Simulation summary

HfZrTc (Cmcm) | DFT-r2SCAN | volume 19.2 Å³/atom
KLaTe$_{2}$ (P$\bar{3}$m1) | r²SCAN+rVV10 | volume 39.0 Å³/atom; vs lab value: KLaTe2 (R-3m): volume 38.36 Å³/atom (diffraction)
ZnBeTe$_{2}$ (I$\bar{4}$2d) | r²SCAN+rVV10 | volume 25.1 Å³/atom
GeSiON$_{2}$ (Cm) | DFT-r2SCAN | volume 12.7 Å³/atom
BiAuO$_{3}$ (Pnma) | DFT-r2SCAN | volume 14.9 Å³/atom
BaSn$_{2}$P$_{2}$ (P4$_{2}$mc) | DFT-r2SCAN | volume 30.3 Å³/atom
alpha-MoTe$_{2}$ | rev-vdW-DF2 | volume 25.4 Å³/atom; vs lab value: volume 24.96 Å³/atom (diffraction)
Mg$_{3}$TaON$_{3}$ (Cm) | r²SCAN+rVV10 | volume 10.1 Å³/atom
La$_{2}$Ir$_{3}$Al$_{9}$ (Cmcm) | DFT-r2SCAN | volume 17.4 Å³/atom
Mg$_{2}$InGa (P4/mmm) | DFT-r2SCAN | volume 20.6 Å³/atom
TiRuH$_{3}$ (Cmcm) | DFT-r2SCAN | volume 7.8 Å³/atom
Li$_{6}$Pt$_{7}$Al$_{16}$ (R$\bar{3}$m) | DFT-r2SCAN | volume 14.1 Å³/atom
CsSrPSe$_{2}$S$_{2}$ (Pnma) | r²SCAN+rVV10 | volume 29.8 Å³/atom
alpha-Zr(SO$_{4}$)$_{2}$, no spin | DFT-r2SCAN | volume 11.8 Å³/atom; vs lab value: Zr(SO4)2 (Pnma): volume 11.60 Å³/atom (diffraction)
W$_{2}$B (I4/m) | DFT-r2SCAN | volume 12.3 Å³/atom; vs lab value: W2B (I4/mcm): volume 12.26 Å³/atom (diffraction)
AgCdVO$_{4}$ (Cmcm) | DFT-r2SCAN | volume 14.2 Å³/atom; vs lab value: AgCdVO4 (Pnma): volume 13.29 Å³/atom (diffraction)
BiAlTe (R$\bar{3}$m) | HSE06+D3 | volume 31.5 Å³/atom
RbTl2BSe3 (P21/m) | r²SCAN+rVV10 | volume 28.4 Å³/atom
CaPb$_{2}$Cl$_{6}$ (Immm) | r²SCAN+rVV10 | volume 26.9 Å³/atom
MgSnN$_{2}$ (Pmc2$_{1}$) | DFT-HSE06 | volume 13.8 Å³/atom
CuBeSe$_{2}$ (P$\bar{4}$m2) | DFT-r2SCAN | volume 18.6 Å³/atom
GaAlCl4 (P4/nbm) | r²SCAN+D4 | volume 26.6 Å³/atom
Ta$_{2}$Ge (I4/mcm) | r²SCAN+rVV10 | volume 16.6 Å³/atom
LaTcGeSi (Cmcm) | DFT-r2SCAN | volume 20.3 Å³/atom